Simulation summary

CTe2 (Pbcn) / HSE06+D3 (remark: without LO-TO splitting) / highest Γ-point phonon frequency 1147 cm-1
MgIr2Si2 (Pmmn, No. 59) / r2SCAN meta-GGA / formation enthalpy -0.59 eV per atom
Sn7C3 (Cm) / PET-OMAD-S (machine-learned potential) / wavenumber of the lowest-lying optical phonon at the Brillouin zone centre (negative if imaginary) 35.02 cm-1
K2NiF4-type Ca2GeO4 (I4/mmm) / r2SCAN meta-GGA / hole effective mass (harmonic mean over directions) 1.284 m_0
CdZn6Se7 (R3m) / Stillinger-Weber (force field) (remark: without LO-TO splitting) / highest Γ-point phonon frequency 333 cm-1
Ba4Hf3SnO12 (P4/mmm) / r2SCAN meta-GGA / formation enthalpy -3.45 eV per atom
In5AlAs2P4 (P1, No. 1), +1% biaxial strain in the (010) plane / AK13 / calculated minimum direct band gap 1.651 eV
InBiS2 (C2/m, No. 12) / TPSS / near-Fermi-level density of states (DOS, window half-width ≈ 0.2 eV) 0.147 states/eV per atom
B2 RhFe, on the lattice of RhGa / DFT (PBEsol) / near-Fermi-level density of states (DOS, window half-width ≈ 0.2 eV) 1.082 states/eV per atom / mean Fermi speed 2.910 10⁵ m/s / spin polarization P close to the Fermi level -80.25 % / Voigt–Reuss–Hill shear modulus 76.99 GPa / Young's modulus E in the Hill approximation 203.8 GPa / C11 252.9 GPa; vs experiment: unstrained RhFe (Pm-3m): Young's modulus 170 GPa (measured Young's modulus)
Hf2FeIn (P4/mmm, No. 123) / HSE06 hybrid DFT / formation enthalpy 0.04 eV per atom
VSn2S6 (R-3, No. 148) / rVV10 / C33 35.76 GPa / C44 10.50 GPa / Poisson's ratio (Voigt–Reuss–Hill average) 0.285
Bi2OS2 (P4/nmm, No. 129), -2.25% biaxial strain in the (001) plane, other dimensions held / PET-MAD-S 1.6+D3(BJ) (machine-learned potential) / energy relative to the unstrained structure 15.20 meV/atom / half-trace of the in-plane stress tensor (compression negative) -5.284 GPa
Li4Bi2Al2Se3S5 (P1) / r2SCAN meta-GGA (remark: doubtful: it includes the strain energy of another functional's geometry) / formation enthalpy -1.05 eV per atom
AgPd2Zn (Fm-3m, No. 225), on the lattice of MgPd2Zn / HSEsol / near-Fermi-level density of states (DOS, window half-width ≈ 0.2 eV) 0.127 states/eV per atom
In2Al3PAs4 (Imm2), +3% biaxial strain in the (001) plane / r2SCAN+D3(BJ) / calculated minimum direct band gap 1.498 eV
HfZrTi2V2Ru2 (P-4m2, No. 115) / DFT (PBEsol) (remark: not the ground state) / ρ_calc 8.790 g/cm3 / average nearest-neighbor distance ⟨d_NN⟩ 2.733 Å / a 4.472 Å / unit-cell parameter c 6.322 Å / mean distance d_avg of the 8 nearest atoms from the V site 2.738 Å